Calculated properties

NbC, thin (0001)-oriented layer, ~9 Å thick, outermost Nb replaced by In / WC / work function 3.6 eV
TiTaRu$_{2}$ in No. 123, neutral Ru antisite on the Ta site (Ru$_{Ta}$), periodic cell with 32 atoms / GGA-PBE / density of states within about 0.4 eV of the Fermi level 0.571 states/eV per atom
Cu2InGaO4 in Pmma, Hg substituting for Ga, 1 in 4 / r²SCAN / lattice constant a 11.51 Å / lattice constant b 3.218 Å / lattice constant c 5.523 Å / mean distance from the doped site to its 6 nearest neighbours 2.305 Å / change in volume per atom 4.150 %
ordered SrHf$_{0.5}$Zr$_{0.5}$O$_{3}$ in No. 87, (100) face, 8.6 Å slab / GGA-PBEsol / ionization energy 5.9 eV
low quartz (SiO$_{2}$) / WC (remark: doubtful: it includes the strain energy of another functional's geometry) / formation energy -2.9 eV/atom; vs experiment: formation enthalpy -910.6 kJ/mol (low-quartz, 298 K)
NbWS2Te2 in P-6m2, neutral S vacancy, 24-atom cell, from the pure elements / PET-OMat-S (machine-learned potential) (remark: doubtful: it includes the strain energy of another functional's geometry) / formation energy 2.8 eV
ordered Ga$_{0.5}$Al$_{0.5}$BN$_{2}$ in No. 156 / PET-MAD-S 1.6 (machine-learned potential) / volume 8 Å³/atom
VSnS$_{4}$ in No. 12 / rVV10 / lattice constant a 12.80 Å / lattice constant b 3.532 Å / lattice constant c 6.388 Å / density 3.942 g/cm³ / mean distance to the nearest neighbour 2.442 Å / β of the conventional cell 119.7 °
ordered NiGe$_{0.5}$Si$_{0.5}$ in No. 31, (010) face, 5.3 Å slab / GGA-PBE / mean distance to the nearest neighbour 2.352 Å / distance between the film's outermost nuclei 4.550 Å / shortest distance between two atoms 2.293 Å
TiMo in No. 65, (010) face, 6.9 Å slab / DFT-LDA / work function 4.9 eV
L10 NiFe in P4/mmm / PW91 / net magnetic moment 1.6 μB/atom; vs experiment: Fe0.5Ni0.5 (alloy, Fm-3m): saturation moment per atom 1.65 μB (magnetisation)
Ba2ZrTiO6 in P4mm / GGA-PBE / formation energy -3.2 eV/atom